Mg2CdBiCl3 (space group P4/mmm) / PET-OMAD-S (machine-learned potential) / lowest optical phonon at the zone centre (negative if imaginary) -139.7 cm⁻¹
Ba2PtH6 (space group Cmce) / DFT (PBEsol) / formation energy -0.59 eV per atom
anatase TiO2 (space group I41/amd), +3% shear strain between [100] and [001] / GW (G0W0 from PBE) / theoretical smallest direct gap 3.955 eV; vs lab value: unstrained TiO2 (anatase, I41/amd): smallest direct gap = 3.5 eV
WSSe (space group P-3m1) / LDA (VWN) / theoretical band gap 0.64 eV; vs lab value: WSSe (P3m1): optical gap = 1.89 eV (film, 1 layer, 4 K, reflectance contrast and photoluminescence)
demicheleite-(Cl) (bismuth sulfochloride) / PBE+D3(BJ) / lattice constant a 7.778 Å / lattice constant b 3.986 Å / lattice constant c 9.745 Å / density 6.079 g/cm³ / mean distance to the nearest neighbour 2.729 Å / shortest distance from Bi to its first shell of neighbours 2.634 Å; vs lab value: a = 7.7, b = 4, c = 9.87 Å (diffraction, on the paper's own axes), density = 6.04 g/cm³ (298 K, X-ray)
ordered MoSe1.5Te0.5 (space group P3m1), under biaxial strain of -1% in the (0001) plane / PBE+D3(BJ) (remark: without LO-TO splitting) / highest zone-center phonon 346 cm⁻¹
MgPbSSe (space group R3m) / PBE0@PBE / theoretical smallest direct gap 2.253 eV
cesium platinum iodide (space group Fm-3m) / HSE06@PBE / theoretical band gap 1.27 eV; vs lab value: optical gap = 1.3 eV (powder, UV-vis-NIR with integrating sphere)
wurtzite ZnTe (space group P63mc) / PBE+D3 / volume 28.3 Å³ per atom; vs lab value: volume = 27.59 Å³/atom (diffraction)
cubic calcium zirconate (space group Pm-3m) / DFT (r2SCAN) / density 4.274 g/cm³ / mean distance to the nearest neighbour 2.228 Å / lattice constant a 4.115 Å / mean distance from the Ca site to its 12 nearest neighbours 2.909 Å; vs lab value: a = 4.02 Å (diffraction); CaZrO3 (perovskite type, Pnma): density = 4.621 g/cm³ (X-ray cell volume)
Cu2PbO2 (space group C2/c) / DFT (r2SCAN) (remark: doubtful: it includes the strain energy of another functional's geometry) / formation energy -0.77 eV per atom
ScSbSeTe2 (space group R3m) / PBE+D3(BJ) / lowest optical phonon at the zone centre (negative if imaginary) 46.20 cm⁻¹